Formula, Symmetry, System, Functional, Result, expt.
O8 Si2 Ta1 Y1, "I-4m2, tetragonal", -, MACE-MPA-0 (machine-learned potential), "elastic constant C44 76.47 GPa; Poisson's ratio (Voigt–Reuss–Hill average) 0.307; longitudinal sound velocity vl (polycrystalline) 7.494 km/s; speed of sound (shear waves, polycrystal) 3.953 km/s; elastic-constant Debye temperature TD 584.3 K", -
B2 SiRu, -, -, DFT-PBEsol, volume 12 A^3/atom, -
Ca1 Mg2 Sb2, "P-3m1, trigonal", -, DFT-r2SCAN, "elastic constant C33 75.31 GPa; elastic constant C44 30.30 GPa; Poisson's ratio (Voigt–Reuss–Hill average) 0.225; longitudinal sound velocity vl (polycrystalline) 4.633 km/s; speed of sound (shear waves, polycrystal) 2.761 km/s; elastic-constant Debye temperature TD 297.8 K", "longitudinal speed of sound 4.33 km/s (polycrystal), transverse speed of sound 2.716 km/s (polycrystal)"
CuZnO2, P-4m2, at 4 GPa, AM05, mean density of states in a window of roughly ±0.2 eV centred on EF 0.877 states/eV per atom; avg. Fermi velocity vF 1.714 10⁵ m/s, -